At the rev-vdW-DF2 level, orthorhombic AgInO [No. 28] (+1.6% strain applied along the [010] axis) shows a cell volume per atom of 19.1 Å^3/atom. According to SevenNet-0 (machine-learned potential), MnFeNi2 [Pmmm] (+0.8% biaxial strain in the (001) plane) (remark: not the ground state) has a cell volume per atom of 11.5 Å^3/atom. Measurements on NbO2 (I41/a) find a volume of 11.68 Å³/atom (diffraction). At the DFT-LDA level, rutile niobium(IV) oxide shows a cell volume per atom of 11.5 Å^3/atom. According to PET-OMat-S (machine-learned potential), AuInO2 [P63/mmc] (-1.2% uniaxial strain along [11-20]) has a cell volume per atom of 15.3 Å^3/atom. At the DFT (PBEsol) level, trigonal AlAs2Ga [No. 156] shows a cell volume per atom of 22.8 Å^3/atom. At the MACE-MPA-0 (machine-learned potential) level, delafossite AlAuO2 [No. 166] shows a cell volume per atom of 11.3 Å^3/atom. At the DFT (PBEsol) level, cubic BeLa3PS4 [No. 215] (+2.4% isotropic strain within the (111) plane) shows a cell volume per atom of 25.6 Å^3/atom. At the rigid-ion Morse (force field) level, tetragonal Al2O6SrZr [No. 123] (under 9 GPa pressure) shows a cell volume per atom of 9.8 Å^3/atom. According to rigid-ion Morse (force field), MgZn2O3 [F222] has a cell volume per atom of 11.8 Å^3/atom. Measurements on SiO2 (P3221) find a volume of 13.03 Å³/atom (diffraction). At the DFT-LDA level, fluorite-type SiO2 [Fm-3m] shows a cell volume per atom of 7.7 Å^3/atom. When WO3 (P6/mmm) at ambient pressure is measured, the volume is 14.99 Å³/atom (diffraction). According to DFT (PBEsol), hexagonal tungstia [No. 191] (under 8 GPa pressure) has a cell volume per atom of 14.5 Å^3/atom. According to SevenNet-l3i5 (machine-learned potential), rhombohedral C3Ge2Pb3Sn2 [No. 160] (remark: doubtful: it relaxed to a cell whose proportions differ from the given one's by over 8%) has a cell volume per atom of 22.7 Å^3/atom.